Calculated properties

We ran r2SCAN on ordered In0.6Ga0.4As0.4Sb0.6 (R3m, #160) and found that its cell length a is 4.391 Å, its unit-cell parameter c is 53.86 Å, its D_calc is 5.535 g/cm³ and its average nearest-neighbor distance is 2.619 Å.

We ran r2SCAN on Ga3YN4 (Pmm2, #25) and found that its cell length a is 3.313 Å, its b-axis length is 6.786 Å, its unit-cell parameter c is 4.572 Å, its D_calc is 5.720 g/cm³ and its average nearest-neighbor distance is 1.988 Å.

When NbMo3C2N2 (P-3m1) is calculated with PBEsol, the cell length a is 2.883 Å, the unit-cell parameter c is 11.39 Å, the D_calc is 8.768 g/cm³ and the average nearest-neighbor distance is 2.167 Å.

We ran PBEsol on Cu2BeSiS4 (I-42m, #121) and found that its cell length a is 4.987 Å, its unit-cell parameter c is 10.49 Å, its D_calc is 3.724 g/cm³ and its average nearest-neighbor distance is 2.166 Å.

We ran PBEsol on InTl2KF4 (Pm, #6) and found that its cell length a is 5.607 Å, its b-axis length is 5.001 Å, its D_calc is 6.475 g/cm³, its average nearest-neighbor distance is 2.386 Å and its β (conventional cell) is 94.80 degrees.

When SrTe (strontium telluride) (P63/mmc, #194) (-1.2% [11-20] uniaxial strain) is calculated with r2SCAN, the cell length a is 4.667 Å, the unit-cell parameter c is 8.130 Å, the D_calc is 4.701 g/cm³, the average nearest-neighbor distance is 3.363 Å, the min. Te–1NN distance is 3.363 Å and the longest Te bond length in the first coordination shell is 3.372 Å. In the lab, unstrained SrTe (rock-salt, Fm-3m) shows a density of 4.83 g/cm³.

When ordered MgS0.25Se0.75 (Pm-3m, #221) (at a pressure of 12 GPa) is calculated with r2SCAN, the cell length a is 5.169 Å, the D_calc is 4.403 g/cm³, the average nearest-neighbor distance is 2.585 Å, the min. S–1NN distance is 2.585 Å, the longest S bond length in the first coordination shell is 2.585 Å and the change in cell volume is -12.30 %.

When B2 AlPt is calculated with r2SCAN, the cell length a is 3.066 Å, the D_calc is 12.79 g/cm³, the average nearest-neighbor distance is 2.655 Å and the mean bond length at the Al site for 8-fold coordination is 2.655 Å. Experiment gives AlPt (P213) a density of 12.8 g/cm³ (X-ray).

When HfZnN2 (P3m1, #156) (+1.5% [0001] uniaxial strain) is calculated with r2SCAN, the cell length a is 3.231 Å, the unit-cell parameter c is 5.359 Å, the D_calc is 9.320 g/cm³, the average nearest-neighbor distance is 2.042 Å, the min. Zn–1NN distance is 1.953 Å and the longest Zn bond length in the first coordination shell is 2.148 Å.

We ran HSE06 on TeO2 (tellurium dioxide) (Fdd2, #43) and found that its cell length a is 8.244 Å, its b-axis length is 10.34 Å, its unit-cell parameter c is 4.559 Å, its D_calc is 5.458 g/cm³, its average nearest-neighbor distance is 1.871 Å and its min. O–1NN distance is 1.871 Å. As measured, TeO2 (P41212) has a density of 5.75 g/cm³.

When baddeleyite-type TaNO (+2% equibiaxial strain in (001)) is calculated with r2SCAN, the cell length a is 5.070 Å, the b-axis length is 5.136 Å, the unit-cell parameter c is 5.129 Å, the D_calc is 10.68 g/cm³, the average nearest-neighbor distance is 2.056 Å and the min. Ta–1NN distance is 2.048 Å. Experiment gives TaNO (baddeleyite (monoclinic), P21/c) a = 4.967, b = 5.035, c = 5.183 Å (300 K, powder XRD, on the paper's own axes).

When ZnAuYLa (P4mm, #99) is calculated with r2SCAN, the cell length a is 3.660 Å, the unit-cell parameter c is 7.347 Å, the D_calc is 8.268 g/cm³ and the average nearest-neighbor distance is 3.108 Å.